First-principles data

Crystal & Symmetry & System & experimental value & Functional & Remark & Result \\
\hline
Ag2CeYSe4 & C2/m & - & - & PBE0 & - & highest spin moment of any atom 0.992 μB \\
AuCrS₂ & R-3m & - & - & r2SCAN & - & highest spin moment of any atom 2.960 μB \\
MoCoSi & F$\bar{4}$3m & - & - & PBEsol & - & highest spin moment of any atom 0.267 μB \\
CdMnS$_2$ & R3m & - & - & PBE & not the ground state & highest spin moment of any atom 4.327 μB \\
NiBr$_2$ & R$\bar{3}$m & - & ordered moment 2 μB (CdCl2 type, for Ni) & r2SCAN & - & highest spin moment of any atom 1.544 μB \\
Li2FeNiO4 & I-4m2 & neutral Ni-on-Li antisite (site 2 of 2), 32-atom cell & - & PBEsol & - & highest spin moment of any atom 2.879 μB \\
FeNiO$_2$ & P4/mmm & - & - & PBE & - & highest spin moment of any atom 3.750 μB; ΔH$_{mix}$ relative to FeO (Fm$\bar{3}$m) and NiO (Fm$\bar{3}$m) 2.364 meV atom⁻¹ \\
CoC2N2S2 & C2/m & - & ordered moment 3.02 μB (for Co, 1.5 K, neutron powder diffraction) & PBE & - & highest spin moment of any atom 0.800 μB \\
V$_2$CoNiSiGe & I2$_1$2$_1$2$_1$ & - & - & BLYP & - & highest spin moment of any atom 0.501 μB \\
VBr$_3$ & - & sheet & - & PBE & - & highest spin moment of any atom 1.894 μB \\
KCrAs2S7 & C2 & - & - & PBE & - & highest spin moment of any atom 2.543 μB \\
CdCl2-type CoCl$_2$ & - & sheet, 5L & - & r²SCAN+rVV10 & - & highest spin moment of any atom 2.603 μB \\
ilmenite-type NiTiO$_3$ & - & (0001) surface plane, 13.6 Å thin film & - & PBEsol & - & highest spin moment of any atom 1.411 μB \\
La$_3$GdPt$_4$Bi$_4$ & P$\bar{4}$3m & - & - & PW91+U & - & highest spin moment of any atom 6.904 μB \\
MnTiO$_3$ & R3c & - & ordered moment 3.9 μB (for Mn, at 2 K, by neutron diffraction) & PBEsol & - & highest spin moment of any atom 4.153 μB \\
Cs$_2$MoTlF$_6$ & Fm$\bar{3}$m & (110) surface plane, 13.5 Å thin film & - & r²SCAN+D3(BJ) & - & highest spin moment of any atom 1.690 μB \\
mattagamite (CoTe$_2$) & - & (001) surface plane, 5.9 Å thin film & - & PBE & - & highest spin moment of any atom 0.750 μB \\
SiGe$_2$N$_4$ & P2$_1$/m & neutral Si vacancy, calculated in a cell of 28 atoms & - & PBE & - & highest spin moment of any atom 0.905 μB \\
calcite-type CrBO$_3$ & - & - & - & LDA+U & - & highest spin moment of any atom 2.888 μB \\
Fe$_3$Co & Pmma & - & - & PBEsol & - & highest spin moment of any atom 2.653 μB \\
TiBrCl & P4/nmm & - & - & PBEsol & - & highest spin moment of any atom 2.179 μB \\
VNi$_3$Te$_8$ & C2/m & - & - & HSE06 & - & highest spin moment of any atom 1.912 μB \\
K$_2$RhF$_6$ & - & (10-10) film, ≈10 Å thick, K → Na substitution at the outermost K sites & - & PBEsol & - & highest spin moment of any atom 0.514 μB \\
ordered Cd$_{0.5}$Zn$_{0.5}$O & R3m & P on the O site (next to 1 Cd and 3 Zn), 7.14% P substitution & - & r2SCAN & - & highest spin moment of any atom 0.266 μB \\